First-principles data

crystal, space group, functional, average volume per atom [Å³/atom], experiment
Zr3Co8Cu, R3m, r2SCAN meta-GGA, 13.4, -
InAsTe3, P21/m, r2SCANh, 31.1, -
Bi2GeS4, R-3m, rev-vdW-DF2, 24.4, -
Lu2Se, P63/mmc, DFT (PBEsol), 24.7, -
WO3, P4/nmm, HSE06 hybrid DFT, 13.9, volume 13.83 Å³/atom (diffraction)
NdNiBr, P-3m1, r2SCAN+rVV10, 25.3, -
Ni5Ge, P4/mmm, r2SCAN meta-GGA, 10.9, -
ZnAlPS, Pmn21, HSE06 hybrid DFT, 20.2, -
Hf2TiO6, Pbcn, r2SCAN meta-GGA, 11.4, -
Mg2AuInS4, Cm, HSE06 hybrid DFT, 23.6, -
Sc5Bi4Te, I4/m, r2SCAN+rVV10, 26.4, -
Nd4Ni3MnO12, P-1, r2SCAN+U, 11.3, -
Zr2SiAs3, P-4m2, r2SCAN meta-GGA, 18.6, -
MgP2, Pna21, r2SCAN meta-GGA, 23.1, -
CeNiIn, P-62m, DFT (PBEsol), 20.0, -
β-lead(IV) oxide, P42/mnm, r2SCAN meta-GGA, 14.1, volume 13.88 Å³/atom (diffraction)
La2Y3Ge4, P21/c, r2SCAN+rVV10, 25.6, -
NiV2O4(SeO3)2, P-1, r2SCAN+U, 12.0, -
ferroelectric lithium tantalate, -, r2SCANh, 10.4, "volume 10.57 Å³/atom (293 K, diffraction)"
HgGa2Se3, C2/m, r2SCAN meta-GGA, 27.2, -
GaAl4Sb5, Imm2, r2SCAN meta-GGA, 29.3, -
IrPt4, R-3m, r2SCAN meta-GGA, 15.2, -
BaMnV2O8, C2/c, r2SCAN+U, 14.7, -
gamma-diindium triselenide, -, r2SCAN+rVV10, 28.9, volume 28.22 Å³/atom (diffraction)